When CN2Nb2W (space group C2) is calculated with DFT (PBEsol), the theoretical band gap Eg is 0.0 eV.
When BaHfSb2 (space group I4/mmm) is calculated with rSCAN, the theoretical band gap Eg is 0.0 eV.
When LuO7YZr2 (space group Imma) (cell parameters taken from LaLuZr2O7) is calculated with r2SCAN0, the theoretical band gap Eg is 5.2 eV.
We ran DFT (PBE) on Sr2GeMnO6 (space group P-3m1) (at 3 GPa) (remark: not the ground state) and found that its theoretical band gap Eg is 1.4 eV.
When Li2Pt5Zn5 (space group Cmm2) (-1.5% biaxial strain in the (001) plane) is calculated with r2SCAN meta-GGA, the theoretical band gap Eg is 0.0 eV.
We ran HSE06@PBE on ordered Ge0.125Si0.875 (space group P-43m) (+2% [111] uniaxial strain, lateral dimensions fixed) and found that its theoretical band gap Eg is 0.9 eV.
We ran DFT (PBEsol) on GePt2 (space group P6_3/mmc) (10 GPa) and found that its theoretical band gap Eg is 0.0 eV.
We ran DFT-LDA on GaIn2N3 (space group Imm2) (remark: doubtful: the gap is so narrow that the bands may be crossed or inverted) and found that its theoretical band gap Eg is 0.1 eV.
We ran DFT-LDA on B7InN8 (space group Imm2) and found that its theoretical band gap Eg is 0.0 eV.
We ran DFT (PBE) on ordered Mg0.75Hg0.25O (space group Cmmm) (remark: doubtful) and found that its theoretical band gap Eg is 0.7 eV.
When AlBiO3 (space group R3c) (5 GPa) is calculated with HSE03, the theoretical band gap Eg is 3.7 eV.
When Al2C4Ta3Ti3 (space group P3m1) is calculated with rVV10, the theoretical band gap Eg is 0.0 eV.
We ran r2SCAN meta-GGA on NbO6Pb2Zr (space group P4mm) ((001)-plane biaxial strain: +2.4%) and found that its theoretical band gap Eg is 0.0 eV.
When CaAl2Si2 (space group P-3m1) (on the lattice of SrAl2Si2) is calculated with DFT-LDA, the theoretical band gap Eg is 0.0 eV. Experiment gives unstrained CaAl2Si2 (CaAl2Si2 type, P-3m1) a band gap of 0 eV (a metal, no gap).
We ran DFT (PBEsol) on ordered In0.5Al0.5N (space group R-3m) (cell parameters taken from ScAlN2) and found that its theoretical band gap Eg is 2.4 eV. In the lab, In0.5Al0.5N (alloy, wurtzite, P63mc) shows an optical gap of 2.56 eV (film, sputtered on sapphire, degenerate n-type 10^20-10^21 cm-3, Burstein-Moss shifted).
We ran DFT (PBEsol) on an ultrathin sheet of S8Sn3Ti (cell parameters taken from ZrSn3S8) and found that its theoretical band gap Eg is 0.5 eV.
We ran r2SCAN meta-GGA on cubic germanium monotelluride (space group Fm-3m) and found that its theoretical band gap Eg is 0.4 eV. In the lab, GeTe (R3m) shows an optical gap of 0.8 eV (crystalline, approximate absorption edge, probably Burstein-shifted above the true gap).
We ran DFT (PBEsol) on stannic oxide (space group P4_2/mnm) (cell parameters taken from TiO2) and found that its theoretical band gap Eg is 2.9 eV. Experiment gives unstrained SnO2 (rutile, P42/mnm) a band gap of 3.7 eV (0 K).
When wurtzite ZnTe (space group P63mc) (-3% uniaxial strain along [0001], other dimensions held) is calculated with HSE06@PBE, the theoretical band gap Eg is 2.1 eV. Experiment gives ZnTe (P63mc) a band gap of 2.3 eV (nanostructure, micro-photoluminescence of single nanowires at room temperature).
We ran GW (G0W0@PBE) on InGaAlAs3 (space group P3m1) and found that its theoretical band gap Eg is 0.6 eV.
We ran DFT (PBE) on orthorhombic strontium tin oxide (space group Pnma) (+2% [010] uniaxial strain, lateral dimensions fixed) and found that its theoretical band gap Eg is 1.6 eV. In the lab, unstrained SrSnO3 (Pnma) shows a band gap of 3.9 eV (powder, 295 K, UV-Vis-NIR reflectance).
We ran r2SCAN+SOC on Ba3O9Sn2Zr (space group P4/mmm) and found that its theoretical band gap Eg is 1.8 eV.
We ran HSE06 hybrid DFT on PdSnZr (space group F-43m) and found that its theoretical band gap Eg is 0.7 eV.
We ran DFT-LDA on BRe3 (space group Cmcm) (5 GPa) and found that its theoretical band gap Eg is 0.0 eV. As measured, BRe3 (Cmcm) at ambient pressure has a band gap of 0 eV (a metal, no gap).
When SrTiO3 (space group Amm2) (-1% biaxial strain in the (010) plane) is calculated with HSEsol, the theoretical band gap Eg is 3.4 eV. In experiments on unstrained SrTiO3 (perovskite, Pm-3m), the band gap is 3.27 eV.
When wurtzite cuprous iodide is calculated with HSE06 hybrid DFT, the theoretical band gap Eg is 2.7 eV. Experimentally, CuI (sphalerite, F-43m) has a band gap of 2.95 eV (298 K, direct).
We ran DFT (PBEsol) on ordered PbHf0.5Ti0.5O3 (space group R3m) ((11-20)-plane biaxial strain: +0.5%) and found that its theoretical band gap Eg is 2.5 eV.
We ran WC on copper(II) oxide (space group P4_2/mmc) ([110], [001] shear strain component = +1.5%) and found that its theoretical band gap Eg is 0.0 eV.
When MgAl2O4 spinel (space group Fd-3m) is calculated with DFT (PBEsol), the theoretical band gap Eg is 5.2 eV.
When InCu2 (space group P-3m1) (on the lattice of AgCu2) is calculated with vdW-DF-cx, the theoretical band gap Eg is 0.0 eV.
When ordered Rb0.5Li0.5F (space group C2/c) (-1% uniaxial strain parallel to [100]) is calculated with HSE06@PBE, the theoretical band gap Eg is 8.7 eV.
We ran DFT (PBE) on Cd2SiO4 (space group I-42d) (on the lattice of Zn2SiO4) and found that its theoretical band gap Eg is 1.8 eV.